Task: estimate the PBEsol result for VFeO3 (space group R3).
Answer: polycrystalline P-wave velocity 6.821 km/s, polycrystalline shear wave velocity 3.218 km/s and θD^el 509.3 K

Task: estimate the PET-OMAD-S (machine-learned potential) result for L12 TiAl3 (space group Pm-3m).
Answer: polycrystalline P-wave velocity 7.122 km/s, polycrystalline shear wave velocity 4.115 km/s and θD^el 546.7 K
In experiments on TiAl3 (I4/mmm), the Debye temperature is 681 K (single crystal, 295 K, from elastic constants, ultrasonic velocities).

Q: What does MACE-MPA-0 (machine-learned potential) give for Sc3GaO (space group #221)?
A: The polycrystalline P-wave velocity is 6.606 km/s, the polycrystalline shear wave velocity is 3.830 km/s and the θD^el is 494.6 K.

Task: estimate the PBEsol result for Rh3Pt6ZnCd2 (space group #12).
Answer: polycrystalline P-wave velocity 4.655 km/s, polycrystalline shear wave velocity 2.355 km/s and θD^el 319.3 K

Task: estimate the PBEsol result for V5Pd (space group #65).
Answer: polycrystalline P-wave velocity 6.419 km/s, polycrystalline shear wave velocity 3.241 km/s and θD^el 458.4 K

Task: estimate the HISS result for MnFeB2 (space group #38).
Answer: polycrystalline P-wave velocity 7.485 km/s, polycrystalline shear wave velocity 4.934 km/s and θD^el 781.8 K

Q: What does MACE-MPA-0+D3(BJ) (machine-learned potential) give for In5GaAsP3Sb2 (space group #1)?
A: The polycrystalline P-wave velocity is 4.129 km/s, the polycrystalline shear wave velocity is 2.055 km/s and the θD^el is 225.9 K.

Task: estimate the PBEsol result for ordered Lu2Te0.5S2.5 (space group #6).
Answer: polycrystalline P-wave velocity 3.466 km/s, polycrystalline shear wave velocity 1.878 km/s and θD^el 214.9 K

Task: estimate the PBEsol result for SrCa3Mg6Ga2 (space group R3m).
Answer: polycrystalline P-wave velocity 4.848 km/s, polycrystalline shear wave velocity 2.836 km/s and θD^el 316.7 K

Q: What does PBEsol give for Mg2HfGe3O10 (space group #8)?
A: The polycrystalline P-wave velocity is 6.849 km/s, the polycrystalline shear wave velocity is 3.616 km/s and the θD^el is 535.2 K.

Task: estimate the SevenNet-0 (machine-learned potential) result for Sr2RuGaO6 (space group Fm-3m) (remark: not the ground state).
Answer: polycrystalline P-wave velocity 6.356 km/s, polycrystalline shear wave velocity 3.414 km/s and θD^el 490.2 K

Q: What does PET-OMat-S (machine-learned potential) give for W6PtGa (space group #200)?
A: The polycrystalline P-wave velocity is 4.697 km/s, the polycrystalline shear wave velocity is 2.400 km/s and the θD^el is 318.7 K.